At the r2SCAN meta-GGA level, Mg6Pd5Sn in C2/m shows a DOS near EF (about ±0.4 eV) of 0.335 states/eV per atom.
At the GGA-PBEsol level, Ga2ScAlO6 in R3 shows an atomic volume of 10 Å3/atom.
According to r2SCAN meta-GGA, BaAgBi(100) surface in P4/nmm (12.4 Å thick) has an E_surf of 0.6 J m⁻².
At the GGA-PBEsol level, neutral antisite gallium on the indium sublattice (Ga(In)) (8-fold site) in ordered In2.5Ga0.5F4 in I-4 (28 atoms/cell) shows a calculated largest spacing between adjacent energy levels near the Fermi level of 2.258 eV and a calculated energy separation between the highest filled and lowest empty states of 2.258 eV.
At the HSE06 hybrid DFT level, VNb2TaO8 in Imm2 (remark: not the ground state; doubtful: it includes the strain energy of another functional's geometry) shows a ΔEf of -2.7 eV per atom.
At the rev-vdW-DF2 level, Si3CGe2(11-20) surface in P3m1 (5.5 Å thick) shows a DOS near EF (about ±0.2 eV) of 0.388 states/eV per atom.
At the r2SCAN meta-GGA level, FeAl (iron monoaluminide) in Imma shows a ΔEf of -0.2 eV per atom. Experiment gives FeAl (Pm-3m) a formation enthalpy of -50 kJ/mol (thermochemical measurement).
At the HSE06 hybrid DFT level, Zr5CN4(010) surface in Immm (9.1 Å thick) shows a calculated band gap of 0.0 eV.
At the HSE06 hybrid DFT level, a 2D sheet of CaMnCl4 in P2/m (1-layer slab) (remark: doubtful: it includes the strain energy of another functional's geometry) shows a ΔEf of -2.0 eV per atom.
According to SevenNet-0 (machine-learned potential), VIr2Te6 in C2/m has a shear modulus (VRH average) of 14.86 GPa, an E_VRH of 40.69 GPa, a Poisson's ratio (Hill) of 0.369, a polycrystalline longitudinal elastic wave velocity vl of 2.862 km/s, a transverse sound velocity vt of the polycrystalline aggregate of 1.303 km/s and a θD from elastic constants of 148.9 K.
At the DSH level, a bromine dopant on an iodine site (Br(I)) (site 3 of 4) in Cs2HgI4 (cesium tetraiodomercurate(II)) in P2_1 (site fraction 1/16) shows a calculated largest spacing between adjacent energy levels near the Fermi level of 4.383 eV and a calculated energy separation between the highest filled and lowest empty states of 4.383 eV.
At the WC level, SrCa2Zn5Ga4 in C2 (remark: doubtful: it includes the strain energy of another functional's geometry) shows a mixing enthalpy with respect to R-3m SrCa2Zn9 and R-3m SrCa2Ga9 of -35.40 meV per atom.
At the PET-OMAD-S (machine-learned potential) level, FeSi-type RuGe shows a ΔEf of -0.3 eV per atom.
At the r2SCAN+SOC level, a 2D sheet of Pd5BiSe2 shows a DOS near EF (about ±0.4 eV) of 0.547 states/eV per atom.
According to DFT-LDA, the (100) surface of Ru5Rh in C2/m (14.1 Å film) (remark: doubtful: it includes the strain energy of another functional's geometry) has an E_surf of 3.7 J m⁻².
According to r2SCAN meta-GGA, Y2TeSe2 in C2/m has a hole effective mass (harmonic mean over directions) of 0.382 m_e.
According to N12-SX, NaNiAsO4 in P-1 has a calculated largest spacing between adjacent energy levels near the Fermi level of 4.496 eV, a calculated energy separation between the highest filled and lowest empty states of 4.496 eV and a highest spin magnetic moment among all atomic sites of 1.719 μB.
At the r2SCAN meta-GGA level, Sc4BiS3 in Pmmm shows a ΔEf of -1.7 eV per atom.
At the PET-OMat-S (machine-learned potential) level, BeAg2SnS4 in I-42m shows a B0 of 59 GPa.
At the GGA-PBEsol level, a copper dopant on a cadmium site (Cu(Cd)) in ordered Mg0.25Cd0.5Zn0.25O in C2/m (site fraction 1/8) shows a calculated energy separation between the highest filled and lowest empty states of 0.180 eV.
At the r2SCAN meta-GGA level, the (10-10) surface of FeIrGa in P-62m (10.3 Å film) shows a net spin moment of 1.2 μB per atom.
At the PBEsol+DMFT level, a cobalt dopant on a platinum site (Co(Pt)) in 1T-platinum(IV) sulfide (with 16.7% cobalt) shows a largest screened d-shell local moment in the paramagnetic phase of 0.081 μB and a largest unscreened (instantaneous) d-shell local moment of 1.296 μB.
According to PET-MAD-S 1.6 (machine-learned potential), Y6RuSb2 in P-62m (remark: without LO-TO splitting) has a maximum zone-center phonon frequency (no LO-TO splitting) of 184 cm⁻¹.
At the r2SCAN+SOC level, a gallium dopant on a titanium site (Ga(Ti)) in CaTiSb2 in R-3m (site fraction 1/7) shows a DOS near EF (about ±0.4 eV) of 0.394 states/eV per atom.
According to HSE06 hybrid DFT, Pt3Ni(11-20) surface in R-3m (6.8 Å thick) has a spin polarization near EF of 12.32 % and a highest spin magnetic moment among all atomic sites of 1.457 μB.
At the BLYP level, Mg3WN3(001) surface in Cmcm (11.1 Å thick) shows a DOS near EF (about ±0.2 eV) of 0.201 states/eV per atom.
According to HSE06 hybrid DFT, a neutral N interstitial in TaFe4Zn in F-43m (24-atom cell) has a DOS near EF (about ±0.4 eV) of 0.461 states/eV per atom, a spin polarization near EF of -23.58 %, a net spin magnetisation per cell of 35.56 μB and a highest spin magnetic moment among all atomic sites of 2.904 μB.
According to r2SCAN meta-GGA, TiV6Mo5(010) surface in Cmmm (19.4 Å thick) has an E_vac − EF of 4.7 eV.
At the r2SCAN meta-GGA level, an arsenic dopant on a silicon site (As(Si)) in Mg3Si2 in P4/mbm (site fraction 1/16) shows a DOS near EF (about ±0.4 eV) of 0.284 states/eV per atom.
According to GGA-PBEsol, neutral antisite nickel on the iodine sublattice (Ni(I)) in LiNi2IO6 in R3 (40 atoms/cell) (remark: doubtful: the moment doesn't fit the electron count, so bands are partly filled on this k-mesh) has a net spin magnetisation per cell of 5.417 μB and a highest spin magnetic moment among all atomic sites of 1.067 μB.
According to HSE06 hybrid DFT, HfPdCuIn(110) surface in F-43m (11.3 Å thick) has a DOS near EF (about ±0.2 eV) of 0.354 states/eV per atom.
At the r2SCAN+SOC level, CsCl-type thorium monoantimonide(110) surface (10.8 Å thick) (remark: doubtful: it includes the strain energy of another functional's geometry) shows an E_surf of 0.8 J m⁻².